cubic BaZrO3 (Pm-3m) | DFT (PBE) | volume 15.1 Å3/atom [lab value: volume = 14.73 Å³/atom (diffraction)]
ScSbSe2Te, ultrathin sheet, two layers, turned 180°, Te over Se | DFT-LDA (remark: doubtful: the gap is so narrow that the bands may be crossed or inverted) | theoretical electronic band gap 0.02 eV
palladium(II) chloride (R-3m, no. 166) | rev-vdW-DF2 (remark: doubtful) | electronic density of states near the Fermi level (within about 0.4 eV) 1.524 states/eV per atom
CdZnTeSe (R3m) | SevenNet-l3i5+D3(BJ) (machine-learned potential) | volume 28.4 Å3/atom
TiZrSiGe (Pm, no. 6) | r2SCAN+rVV10 (remark: doubtful: it includes the strain energy of another functional's geometry) | E_f -0.82 eV atom⁻¹
Fe2Ru2NbTaSc2 (Pma2, no. 28), 2 + 2 superlattice | DFT-LDA (remark: doubtful) | largest local magnetic moment (spin contribution) 0.001 μ_B
MoSe2, sheet, two layers, turned 180°, Se over Se | HSE06@PBE | theoretical electronic band gap 1.91 eV
Zn4SSe2Te (I-42m, no. 121) | MACE-MPA-0 (machine-learned potential) | modulus of rigidity (Hill average) 25.87 GPa | VRH-averaged elastic modulus E 67.18 GPa | elastic modulus C11 79.50 GPa | elastic modulus C12 45.27 GPa | elastic modulus C13 45.26 GPa | elastic modulus C33 70.29 GPa
GaAlIn2O6 (P-6m2, no. 187), 1 + 1 superlattice | DFT (PBEsol) | E_f -2.10 eV atom⁻¹
Bi2CuNiMn2 (P-4m2, no. 115) | SevenNet-0 (machine-learned potential) | volume 19.9 Å3/atom
GaAlPt2Hf4 (Pmmm, no. 47), 1 + 1 superlattice | DFT (PBEsol) | E_f -0.68 eV atom⁻¹
W6ReMo (Pmmm), 2 + 2 superlattice | optB86b-vdW (remark: doubtful: it includes the strain energy of another functional's geometry) | E_f 0.11 eV atom⁻¹
Mg2Pt2TlHgSi2 (P3m1), 1 + 1 superlattice | DFT (PBE) | electronic density of states near the Fermi level (within about 0.4 eV) 0.333 states/eV per atom
iron(II) bromide, ultrathin sheet, two layers, parallel, Br over a deeper Br | DFT-LDA | vacuum work function 5.38 eV
Ta2Zr2C2PN (P4/mmm, no. 123), 1 + 1 superlattice | DFT (PBEsol) | volume 12.8 Å3/atom
HfSn3Se4S4 (Cm), 2 + 2 superlattice | PBE+D3(BJ) (remark: doubtful) | electronic density of states near the Fermi level (within about 0.4 eV) 0.122 states/eV per atom
BST50 (P4/mmm, no. 123), 2 + 2 superlattice | DFT (PBEsol) | density 5.652 g/cm^3 | ⟨dNN⟩ 2.122 Å | cell parameter a 3.941 Å | c-axis length 15.76 Å | mean Ba–neighbor distance (12 nearest neighbors) 2.812 Å | mean Sr–neighbor distance (12 nearest neighbors) 2.762 Å
ordered In0.5Ga0.5Se, ultrathin sheet, two layers, parallel, Se over Ga | PBE+D3(BJ) | cell parameter a 3.894 Å | ⟨dNN⟩ 2.571 Å | geometric thickness (center to center of the outermost atoms) 13.29 Å | interlayer separation d (center to center) 8.168 Å
SnIn3PdCuAu2 (Pm, no. 6), 2 + 2 superlattice | r2SCAN+SOC (remark: doubtful: it includes the strain energy of another functional's geometry) | E_f -0.21 eV atom⁻¹
tungsten disulfide, ultrathin sheet, two layers, parallel, S over W | DFT (PBE) | theoretical direct gap Eg,dir 1.861 eV
HgZnCd2Se2Te2 (Pc, no. 7), 2 + 2 superlattice | PET-MAD-S 1.6 (machine-learned potential) | volume 30.4 Å3/atom
ordered In0.5Ga0.5O, ultrathin sheet, two layers, turned 180°, O over a hollow | PBE+D3(BJ) | bilayer binding energy 0.317 J m-2
PtIrW2Mo2Nb2 (P1, no. 1), 4 + 4 superlattice | DFT (r2SCAN) | density 14.66 g/cm^3 | ⟨dNN⟩ 2.570 Å | cell parameter a 5.043 Å | cell length b 5.044 Å | c-axis length 10.09 Å | mean Mo–neighbor distance (14 nearest neighbors) 2.930 Å
MgAg2Sc (Fm-3m, no. 225) | r2SCAN+rVV10 | electronic density of states near the Fermi level (within about 0.4 eV) 0.594 states/eV per atom